PBE+D3(BJ) run on tetradymite-type Sb2SeTe2 in R-3m, biaxially strained by -1.6% in the (0001) plane finished: strain normal to the (0001) plane = 1.728 %
DFT-PBE run on rhombohedral CoPtOSe in R3m, -3% [11-20] uniaxial strain finished: mean transverse strain = 0.919 %
DFT (r2SCAN) run on chalcopyrite CuInSe2 in I-42d finished: volume = 25 Å³ per atom [lab value: volume 24.30 Å³/atom (293 K, diffraction)]
PET-OMAD-S+D3(BJ) (machine-learned potential) run on Li2NaAs in Fm-3m finished: volume = 15 Å³ per atom
DFT-PBEsol run on cubic manganese palladium nickel germanide (MnPdNiGe) in F-43m finished: net magnetic moment = 1.0 μB per atom
DFT-PBEsol run on TiPbCSn in Pmm2 finished: density of states within about 0.2 eV of the Fermi level = 0.607 states/eV per atom, spin polarisation near the Fermi level = -13.52 %, largest spin moment on one atom = 1.027 μB
GFN1-xTB (tight binding) run on orthorhombic ordered AlP0.5As0.5 in Ima2 finished: highest zone-centre vibration of the computed cell = 388.8 cm⁻¹, energy relative to the P-4m2 order = 1.270 meV/atom
DFT-PBE run on rhombohedral barium aluminum hafnium oxide (BaAl2HfO6) in R32 finished: hole mass (harmonic mean over directions) = 1.105 m_e